Calculated properties

BaSe (space group P6₃/mmc) by HSE12s -> calculated band-gap energy 2.43 eV [expt.: BaSe (NaCl type, Fm-3m): band gap 3.42 eV (single crystal, 2 K, indirect, X conduction band to Gamma valence band)]
Hf₃Zr₃GeSi₂ (space group P-62m), +1.5% biaxial (11-20) strain at constant perpendicular cell length by r2SCAN+SOC -> calculated band-gap energy 0.00 eV
MnCu5As (space group P4/mmm), at 20 GPa by PBEsol+SOC -> calculated band-gap energy 0.00 eV
C30H15IN9 (space group P1), at 3 GPa by HSE06+D3(BJ) (remark: doubtful: a missing or small moment may come from starting with too little spin, or none) -> calculated band-gap energy 0.00 eV
Pd₂Au₃In₂ (space group C2/m) by HSE -> calculated band-gap energy 0.00 eV
PdAu₆In (space group I4/mmm) by GGA-PBEsol -> calculated band-gap energy 0.00 eV
VWSe₃Te (space group C2/m) by r2SCAN+rVV10 -> calculated band-gap energy 0.00 eV
GeSn₈C₃ (space group P3m1) by HSE -> calculated band-gap energy 0.00 eV
ZrTi₂C₃ (space group Immm), applied [100]–[001] shear of +1.2% by LDA -> calculated band-gap energy 0.00 eV
LaPdGa₂Si (space group I4mm) by MN12-L -> calculated band-gap energy 0.00 eV
Cs₂TlCl₅ (space group I4mm), uniaxial [110] strain of +0.75% by LAK -> calculated band-gap energy 2.51 eV
Sn₃O₄ (space group P2₁/c), uniaxial [001] strain of -1.5% by HSE -> calculated band-gap energy 2.51 eV [expt.: Sn3O4 (P21/c): band gap 2.61 eV (nanostructure, diffuse reflectance)]
beta-KrF₂, at 2 GPa by MGGAC -> calculated band-gap energy 3.87 eV
ZrRuFePb (space group F-43m) by WC -> calculated band-gap energy 0.00 eV
ZrSn₂S₄Se₂ (space group Cm), uniaxial [010] strain of +0.8% by HSE06+D3 -> calculated band-gap energy 1.28 eV
Mo₂VSe₂Te₄ (space group P3m1), +2% biaxial (0001) strain at constant perpendicular cell length by HSE -> calculated band-gap energy 0.00 eV
Ga₂Al₄P₅As (space group P3m1), (0001) in-plane biaxial strain of -4.5% by HSE -> calculated band-gap energy 1.36 eV
MgZrS₂ (space group P6₃/mmc), with the lattice vectors of MgZrSe₂ by GW (G0W0@r2SCAN) -> calculated band-gap energy 0.80 eV
TiPt₂Se₃Te₃ (space group P3m1), with the lattice vectors of HfPt₂Se₃Te₃ by rev-vdW-DF2 -> calculated band-gap energy 0.00 eV
Cr4AlN3 (space group P63/mmc), on the lattice of Ti4AlN3 by PBEsol+DMFT -> calculated band-gap energy 0.00 eV
Ga4AlBAs6 (space group P3m1) by r2SCAN0 -> calculated band-gap energy 1.62 eV
Y₄PdAu₂Zn (space group R-3m), +2% axial strain along [11-20] at fixed cross-section by HISS -> calculated band-gap energy 0.00 eV
MgHgSe2 (space group Pm) by HSE -> calculated band-gap energy 1.50 eV
CrAs₂ (space group C2/m) by HSE -> calculated band-gap energy 0.00 eV
GeIn₄STe₆ (space group P-3m1), (0001) in-plane biaxial strain of -1% by WC -> calculated band-gap energy 0.00 eV
D019 MoIr₃, uniaxial [1-100] strain of +3% by r2SCAN-L -> calculated band-gap energy 0.00 eV
Ag₂HgGeSeTe₃ (space group Aem2), ordering with Cm symmetry, 42% of pairs unlike by HSE -> calculated band-gap energy 0.24 eV
Cs2SrSnGeS4 (space group Cm) by AM05 -> calculated band-gap energy 1.02 eV
In₂AlPAs₂ (space group Pm), +2% axial strain along [001] at fixed cross-section by GGA-PBEsol -> calculated band-gap energy 0.23 eV
Nb₂SnReSe₈ (space group Cm) by GAM -> calculated band-gap energy 0.00 eV
Ba3ScO (space group Pm-3m) by MN12-SX -> calculated band-gap energy 0.00 eV
ordered Sr₀.₅Ca₀.₅Cu₂O₂ (space group I-4m2) by B1WC -> calculated band-gap energy 2.90 eV